DFT results

Task: estimate the r2SCAN meta-GGA result for Ga3 Y1 [Pm$\bar{3}$m].
Answer: density 6.463 g/cm³, mean distance to the nearest neighbour 3.003 Å, lattice constant a 4.247 Å and mean distance from the Ga site to its 12 nearest neighbours 3.003 Å

Task: estimate the DFT-LDA result for Au1 Cu21 Ir2 [P2/m].
Answer: density of states within about 0.4 eV of the Fermi level 0.451 states/eV per atom

Task: estimate the BLYP result for C1 Ge1 Si2 [C2/m].
Answer: mean Fermi velocity 6.646 10⁵ m/s

In the lab, Ga1 In1 O3 (β-Ga2O3 type, C2/m) shows a band gap of 3.3 eV (approximate).
Task: estimate the DFT-LDA result for Ga1 In1 O3 [R3m].
Answer: calculated band gap 0.5 eV

Task: estimate the PET-OMAD-S (machine-learned potential) result for LaTaN2O [Fmmm] (+1.5% biaxial strain in the (100) plane).
Answer: energy relative to the unstrained cell 7.956 meV/atom and mean in-plane stress, positive in tension 6.320 GPa

Q: What does r2SCAN meta-GGA give for C1 N4 Si1 Sr2 [C2/m] ((001) plane strained biaxially by -2.4%, remaining dimensions unchanged)?
A: The calculated band gap is 1.8 eV.

Q: What does HSE06 hybrid DFT give for S1 Zr2 [P6$_{3}$/mmc] (external pressure of 5 GPa)?
A: The calculated band gap is 0.0 eV.

Experimentally, SiC (P63mc) has a band gap of 3.33 eV (optical).
Q: What does GFN1-xTB (tight binding) give for 75R-SiC?
A: The calculated band gap is 2.3 eV.

Task: estimate the SCAN result for Mg1 O4 V2 [I4$_{1}$/amd] (external pressure of 5 GPa).
Answer: calculated band gap 0.0 eV

Task: estimate the rSCAN result for Al1 C2 Hf4 Se1 [P$\bar{6}$m2].
Answer: density of states within about 0.2 eV of the Fermi level 0.181 states/eV per atom

Task: estimate the r2SCAN meta-GGA result for ordered W$_{0.25}$Mo$_{0.75}$N [C2/m] (+1% [001] uniaxial strain).
Answer: longest distance from N to its first shell of neighbours 2.234 Å and mean transverse strain -0.229 %

Task: estimate the DFT (PBEsol) result for Mo5 V3 [Im$\bar{3}$m].
Answer: formation energy -0.1 eV/atom